Simulation summary

crystal  symmetry  system  functional  remark  result  observed
GaAl2P2Sb  I-4m2, No. 119  -  GGA-PBEsol  doubtful  one-third of the trace of the high-frequency dielectric tensor 10.97; lattice thermal conductivity (κ_xx + κ_yy + κ_zz)/3 at 300 K 21.52 W m⁻¹ K⁻¹; κ_ph(300 K) perpendicular to the c axis 25.84 W m⁻¹ K⁻¹; average lattice thermal conductivity of the isotopically pure crystal at 300 K 22.04 W m⁻¹ K⁻¹; directionally averaged long-wavelength refractive index 3.312  -
famatinite Cu3SbS4  I-42m, No. 121  +2.25% [110]/[001] shear strain  PET-MAD-S 1.6 (machine-learned potential)  -  strain energy 1.360 meV/atom; τ_shear 0.968 GPa  -
L12 Ni3Ge  -  in the unit cell of Ni3Si  GGA-PBEsol  -  mean nearest-neighbour (NN) spacing 2.448 Å; average distance from the Ge site to its 12 nearest neighbors 2.448 Å  -
ordered Hf0.5Ti0.5N  P4/nmm, No. 129  -  PET-MAD-S 1.6 (machine-learned potential)  -  wavenumber of the lowest-lying optical phonon at the Brillouin zone centre (negative if imaginary) 94.33 1/cm  -
Ru2GeTa  P4/mmm, No. 123  -  LDA  -  net spin moment 0.0 μB/atom  -
NiCu2Al  F-43m  -  GGA-PBEsol  -  wavenumber of the lowest-lying optical phonon at the Brillouin zone centre (negative if imaginary) 174.7 1/cm  -
gamma-CuTi-type ZrAg  -  -  GGA-PBEsol  -  atomic volume 19 Å^3/atom  volume = 19.85 Å³/atom (diffraction)
hcp titanium  -  -  WC  -  electronic DOS in a window of about ±0.2 eV centered on the Fermi energy 1.063 states/eV per atom; average band velocity magnitude at E_F 2.763 10⁵ m/s  -
dicobalt phosphide  Fm-3m, No. 225  -  GGA-PBEsol  -  density ρ 7.474 g cm⁻³; mean nearest-neighbour (NN) spacing 2.206 Å; lattice constant a 5.095 Å; average distance from the Co site to its 4 nearest neighbors 2.206 Å  Co2P (Pnma): density = 7.55 g/cm³ (X-ray)
hexagonal magnesium diboride  -  under uniaxial strain of +1.6% in the [0001] direction, other dimensions fixed  GGA-PBEsol  -  electronic DOS in a window of about ±0.2 eV centered on the Fermi energy 0.234 states/eV per atom; average band velocity magnitude at E_F 8.387 10⁵ m/s; polarization-averaged intraband plasma energy 7.052 eV; intraband plasma energy for polarisation parallel to the basal plane 7.278 eV; bare c-axis plasma frequency ω_p,c 6.576 eV; orientationally averaged ρλ figure of merit 9.068 10⁻¹⁶ Ω m²  MgB2 (P6/mmm): plasma energy = 6.3 eV (roughly, along c, from the spectral weight below 1.7 eV, at room temperature, by ellipsometry and reflectivity, on a single crystal); unstrained MgB2 (P6/mmm): plasma energy = 6.3 eV (in the basal plane, 295 K, ellipsometry and reflectivity)
Pb2ZnTe3  P-3m1  -  HSE  -  computed band-gap energy 0.0 eV  -
ruthenium aluminide  P4/mmm, No. 123  in the unit cell of RuIr  GGA-PBE  -  electronic DOS in a window of about ±0.2 eV centered on the Fermi energy 1.170 states/eV per atom; polarization-averaged intraband plasma energy 7.419 eV; intraband plasma energy for polarisation parallel to the basal plane 7.644 eV; bare c-axis plasma frequency ω_p,c 6.948 eV; orientationally averaged ρλ figure of merit 4.994 10⁻¹⁶ Ω m²; ρλ figure of merit for basal-plane transport 4.652 10⁻¹⁶ Ω m²  -